| Formula | Space group | Case | Theory | Result | lab value |
|---|---|---|---|---|---|
| PtAu | P-6m2 | (11-20) surface, 4.2 Å film | DFT (LDA) | specific surface energy 2.33 J/m2 | - |
| ordered HfSe1.5S0.5 | - | atomically thin sheet | HSEsol | IP 6.16 eV | - |
| sodium carbide (NaC) | I4_1/acd | (1 1 0) slab, 11.9 Å slab | PET-OMAD-S (machine-learned potential) | specific surface energy 0.45 J/m2 | - |
| cadmium titanate (CdTiO3) | R3c | - | DFT-PBEsol | density 6.153 g/cc; mean nearest-neighbor separation 1.942 Å; lattice parameter a 5.346 Å; c 13.63 Å; mean interatomic distance between titanium and its 6 nearest neighbouring atoms 1.984 Å | CdTiO3 (orthorhombic, Pnma): density = 6.5 g/cm³ (298 K) |
| Ca4Bi2O | I4/mmm | (1 0 0) slab, 11.7 Å slab | SevenNet-0 (machine-learned potential) | specific surface energy 0.54 J/m2 | - |
| ordered Ba1.5Sr0.5H3NSe6 | P-6 | S replacing Se (S_{Se}) (2-fold site), 1 of 12 replaced | PET-OMat-S+D3(BJ) (machine-learned potential) | energy of substitution -0.41 eV | - |
| Zn6S5Te | P3m1 | - | DFT-PBE | computed energy gap between occupied and unoccupied states 0.151 eV | - |
| Hf2MnCo | P4/mmm | - | DFT-PBEsol | D(E) averaged from about 0.2 eV below to about 0.2 eV above EF 0.576 states/eV per atom; Fermi velocity averaged over the Fermi surface 2.755 10⁵ m/s | - |
| orthorhombic dicobalt carbide | Pnnm | N replacing C (N_{C}), 12.5% N-doped, under +3.6% (001) epitaxial strain | DFT-PBEsol | net spin magnetization integrated over the cell 0.047 μB; highest spin magnetic moment among all atomic sites 0.006 μB | - |
| Hg2GeO4 | Fddd | sheet, 2 layers | DFT (LDA) | electron affinity (EA) 4.80 eV | - |
| CrTiHfN3 | I4mm | - | DFT-PBEsol | E_form -1.48 eV/atom | - |
| L10 NiFe | P4/mmm | - | DFT-PBEsol | magnetic moment 1.58 μB per atom | Fe0.5Ni0.5 (alloy, Fm-3m): saturation moment per atom = 1.65 μB (magnetisation) |